| formula | space group | system | functional | remark | result | lab value |
|---|---|---|---|---|---|---|
| NiZnO2 | #166 | - | DFT (PBE) | - | volume 9.7 Å³/atom | - |
| Hg3Cd3MgTe7 | #160 | - | RPBE | - | hole mass (harmonic mean over directions) 0.113 m_e | - |
| Ag2Na3 | #123 | at 2 GPa | DFT (PBEsol) | - | change in volume -8.951 % | - |
| ZnCd2SeTe2 | #44 | - | r2SCAN meta-GGA | - | longest distance from Se to its first shell of neighbours 2.680 Å | - |
| Zn4CoTh | #63 | - | DFT (PBEsol) | - | volume 16.8 Å³/atom | - |
| Al4Cu3Ni | #123 | (110) biaxial strain, ε = -0.75% | vdW-DF-C09 | - | density of states within about 0.2 eV of the Fermi level 0.221 states/eV per atom | - |
| SnAu4Ag | #187 | - | PET-OMat-S (machine-learned potential) | - | energy of formation -0.04 eV/atom | - |
| hexagonal close-packed Ru | - | (10-10) biaxial strain, ε = -1.6% | EAM (force field) | - | lowest optical phonon at the zone centre (negative if imaginary) 126.1 cm⁻¹ | - |
| Rb2GeSe3 | #12 | (001) biaxial strain, ε = -1.5% | DFT (PBEsol) | - | mean electron mass 0.91 m_e | - |
| 1T-SnSe2 | #164 | +3% axial strain along [1-100] at fixed cross-section | SevenNet-0+D3(BJ) (machine-learned potential) | - | energy relative to the unstrained cell 5.578 meV/atom; uniaxial stress, positive in tension 2.304 GPa | - |
| beta-Si3N4 | #176 | P63/m before relaxation | HSE06@PBE | - | calculated smallest direct gap 5.955 eV | Si3N4 (Fd-3m): band gap = 4.85 eV (powder, soft X-ray emission and absorption) |
| kutnohorite MnCaC2O6 | - | keeping the CaMgC2O6 lattice | mBJ | - | mean electron mass 2.01 m_e | - |
| InAsNi2O6 | #146 | - | DFT (PBEsol) | doubtful: the gap is so narrow that the bands may be inverted | mean electron mass 0.28 m_e | - |
| MgPd | #123 | - | PET-OMAD-S (machine-learned potential) | - | shear modulus (Hill average) 37.62 GPa; Young's modulus (Hill average) 100.1 GPa; elastic constant C11 137.2 GPa; elastic constant C12 69.26 GPa; elastic constant C13 90.77 GPa; elastic constant C33 112.4 GPa | - |
| 3R-MoSSe | - | - | vdW-DF2 | without LO-TO splitting | top optical phonon 391 cm-1 | MoSSe (Janus 2H-type monolayer, P3m1): highest zone-centre phonon = 444 cm⁻¹ (monolayer, 10 K, Raman) |
| PdPtNb6 | #123 | (110) biaxial strain, ε = -1% | DFT (PBE) | - | volume 17.1 Å³/atom | - |